Formula, Space group, Functional, V/N [A^3/atom], experiment
Au5Pb, P-62m, r2SCAN+rVV10, 19.8, -
monoclinic La5 Ru1 Te4, C2/m, r2SCAN, 33.3, -
monoclinic Sb4 Sr3 Zn2, C2/m, r2SCAN, 30.2, -
tetragonal Mn1 Pt1, P4/mmm, r2SCAN, 14.7, volume 14.66 Å³/atom (diffraction)
monoclinic As2 Ba1 Mo1 O8, C2/m, r2SCAN, 15.1, -
monoclinic O40 Sn15 Ti1 Zn8, Cm, r2SCANh, 12.8, -
orthorhombic Hf6 Ir1 N4, Cmcm, r2SCAN, 13.8, -
orthorhombic B1 F1 Mg2 O3, Pnma, r2SCAN, 9.7, volume 9.69 Å³/atom (diffraction)
monoclinic Bi2 Mn1 Ni1 O6, P21/c, r2SCAN, 11.5, -
antiperovskite La3AlN, -, PBEsol, 25.4, -
orthorhombic Ga1 Nd1 O3, Pnma, HSE06, 11.6, volume 11.44 Å³/atom (diffraction)
Ti2SnC MAX phase, -, r2SCAN, 14.9, -
LiNiSnO4, Imma, HSE06, 10.9, -
monoclinic Hf1 K2 Se3, C2/m, r2SCAN+rVV10, 27.8, -
ZnGaAlO4, P4122, r2SCAN, 9.9, -
orthorhombic Al1 I1 Te1, Pnma, r2SCAN+rVV10, 35.5, -
Cr2SiO4, Fddd, HSE06, 11.1, volume 10.89 Å³/atom (diffraction)
tetragonal Be3 Cd4 P16 Ru1 Sn8, I-4, r2SCAN, 22.9, -
tetragonal Ge1 O5 Sr3, P4/ncc, r2SCAN, 15.4, -
orthorhombic Ag2 Ba1 S4 Sn1, I222, r2SCAN+rVV10, 24.8, volume 24.78 Å³/atom (diffraction)
Zn4B6O13, I-43m, r2SCAN, 9.0, "volume 9.07 Å³/atom (5 K, diffraction)"
IrAs3, Im-3, r2SCAN, 19.3, volume 18.97 Å³/atom (diffraction)
orthorhombic Ba1 Cu1 La1 S3, Pnma, r2SCAN, 23.8, -
BeGeAs2, I-42d, r2SCAN+rVV10, 19.6, -
Cs2Te3, Cmc21, r2SCAN, 47.0, -
monoclinic Nb3 O8 Rb1, P21/m, r2SCAN, 15.8, -
hexagonal Ga1 I3 O9, P63, r2SCAN+rVV10, 14.2, "volume 14.56 Å³/atom (290 K, diffraction)"
orthorhombic Ca1 I3 K1, Cmcm, HSE06, 41.4, -
cubic Cu4 Pt1 Zr1, F-43m, r2SCAN+rVV10, 13.3, -
tetragonal Co2 In1 Y2, P4/mbm, r2SCAN, 20.6, -
tetragonal Cd1 Ge1 K2 Te4, I-42m, r2SCAN, 34.0, -
CaTi(SO4)3, R3c, r2SCAN, 14.6, -